First-principles data

| Formula | Symmetry | System | Functional | Remark | Result | experimental value |
|---|---|---|---|---|---|---|
| cubic InP | F$\bar{4}$3m | -1.5% strain applied along the [001] axis | GFN1-xTB (tight binding) | - | energy relative to the unstrained structure 0.874 meV/atom; tension-positive uniaxial stress -0.700 GPa | - |
| L12 ScIn$_{3}$ | - | lattice parameters set to YIn$_{3}$ values | GGA-PBEsol | without LO-TO splitting | ω$_{max}$(Γ) 163 cm^-1 | - |
| rock-salt BaS | - | (001) in-plane biaxial strain of -2% | GLLB-SC | doubtful | hole conductivity effective mass (directional harmonic mean) 0.623 m0 | - |
| ScPd2Ga | Fm-3m | - | PET-OMAD-S (machine-learned potential) | - | Hill-averaged shear modulus G$_{H}$ 27.18 GPa; Young's modulus E in the Hill approximation 76.38 GPa; elastic constant C$_{11}$ 150.3 GPa; elastic constant C$_{12}$ 126.2 GPa; elastic constant C$_{44}$ 46.42 GPa; ν$_{H}$ 0.405 | - |
| InAlPAs | P3m1 | (0001) in-plane biaxial strain of -0.75% | PET-MAD-S 1.6+D3(BJ) (machine-learned potential) | - | energy relative to the unstrained structure 1.308 meV/atom; average of the two in-plane principal stresses (tension taken as positive) -1.181 GPa | - |
| WGeSi | I4mm | - | GGA-PBEsol | - | mean ρ$_{0}$ × λ over crystal directions 42.85 10⁻¹⁶ Ω m²; in-plane ρ$_{0}$ × λ (⊥ c) 48.69 10⁻¹⁶ Ω m²; ρλ product along [001] 34.56 10⁻¹⁶ Ω m²; ν$_{H}$ 0.186; longitudinal wave velocity of the polycrystalline aggregate 6.236 km/s; transverse elastic wave velocity in the polycrystal 3.873 km/s | - |
| NiPtCu2 | I4/mmm | - | r²SCAN | - | average band velocity magnitude at E$_{F}$ 3.594 10⁵ m/s; Hill-averaged shear modulus G$_{H}$ 57.49 GPa; Young's modulus E in the Hill approximation 157.7 GPa; elastic constant C$_{11}$ 245.5 GPa; elastic constant C$_{12}$ 192.7 GPa; elastic constant C$_{13}$ 178.5 GPa | - |
| CaF$_{2}$ | Fm$\bar{3}$m | +1% strain applied along the [001] axis | PBE+D3 | - | cell volume per atom 13.9 Å³/atom | unstrained CaF2 (Fm-3m): volume = 13.59 Å³/atom (diffraction) |